1. PtCoTi6 [#139]: PET-OMat-S (machine-learned potential) incompressibility 132 GPa
2. Ni2CoFe5 [#139]: MACE-MPA-0 (machine-learned potential) heat of formation 0.03 eV per atom
3. Cu4In4Se7S [Imm2], -3.6% uniaxial strain along [010], other dimensions held: GGA-PBEsol computed band-gap energy 0.00 eV
4. SnO2 [Fd-3m]: SevenNet-l3i5 (machine-learned potential) volume 15.4 Å^3/atom; vs measured: SnO2 (P42/mnm): volume 11.92 Å³/atom (diffraction)
5. PdFeS2 [#187], uniaxial strain ε = -2% along [0001]: MACE-MPA-0 (machine-learned potential) volume 15.3 Å^3/atom
6. GaIn4AsSb4 [#44], (001) biaxial strain, ε = +0.8%: GGA-PBEsol (remark: doubtful) strain energy per atom 0.739 meV/atom
7. IrMn3Ti2Hf2 [#47], (100) biaxial strain, ε = -0.8%: GGA-PBEsol volume 14.3 Å^3/atom
8. LiNaSO4 [I-4]: GGA-PBEsol density 2.200 g/cm3, ⟨d_NN⟩ 1.674 Å, lattice parameter a 5.081 Å, unit cell dimension c 7.367 Å, average distance from the Na site to its 4 nearest neighbors 2.329 Å; vs measured: LiNaSO4 (hexagonal, P31c): density 2.54 g/cm³
9. ZrCdN2 [#156]: HSE computed E_g^dir 2.405 eV, hole effective mass m_h* harmonically averaged over directions 0.454 m_0, modulus of rigidity (Hill average) 65.64 GPa, E_Hill 175.4 GPa, second-order elastic constant C11 325.2 GPa, second-order elastic constant C12 120.8 GPa
10. Zn2HgCdSe4 [#6]: r²SCAN volume 25.7 Å^3/atom
11. Ga4AlAs5 [I-4], +1.5% biaxial strain in the (001) plane, other dimensions held: GFN1-xTB (tight binding) strain energy per atom 3.766 meV/atom, mean in-plane stress (negative in compression) 1.709 GPa
12. HfZrSi2C4 [P3m1], +4.5% biaxial strain in the (0001) plane, other dimensions held: HSE computed band-gap energy 1.77 eV
13. Ba4Bi2S [I4/mmm], at 4.5 GPa: GGA-PBEsol computed E_g^dir 0.248 eV
14. Ta2VScO8 [#3]: SevenNet-l3i5 (machine-learned potential) lowest zone-center optical phonon frequency (negative if imaginary) 99.61 cm-1
15. SiS2 [I4/mcm]: rev-vdW-DF2 volume 26.1 Å^3/atom; vs measured: SiS2 (I-42d): volume 21.34 Å³/atom (diffraction)
16. Zn6MgS6Se [#160], (0001) biaxial strain, ε = +1%: GGA-PBEsol computed E_g^dir 1.560 eV
17. BeO [P42/mnm], +1% biaxial strain in the (100) plane: GGA-PBEsol hole effective mass m_h* harmonically averaged over directions 1.223 m_0, median of the energy distribution of optical transitions 13.58 eV, strain energy per atom 1.700 meV/atom, mean in-plane stress (negative in compression) 4.079 GPa
18. hexagonal boron nitride, under uniaxial strain of -3.6% in the [1-100] direction, other dimensions fixed: rSCAN CBM effective mass 0.55 m_0
19. ZrCr4Se8 [#164], (0001) biaxial strain, ε = +0.75%: GGA-PBEsol strain perpendicular to the (0001) plane -0.577 %
20. PbAlAgS4 [#5]: rSCAN computed E_g^dir 0.364 eV
21. In5CoFe4 [#123]: PBEsol+DMFT largest lasting magnetic moment of any d shell in the paramagnetic regime 1.571 Bohr magnetons, largest unscreened (instantaneous) d-shell local moment 2.178 Bohr magnetons, quasiparticle mass renormalisation 3.220
22. PtTi2SiGe [#71]: r²SCAN (remark: doubtful: the average over energy may be far from the value at the Fermi level itself, and can even change the other way) DOS within ~0.4 eV of E_F 0.601 states/eV per atom
23. In4GaB2P7 [Imm2]: TASK computed E_g^dir 0.801 eV
24. Sn2MgSe3 [#15]: HSE volume 25.3 Å^3/atom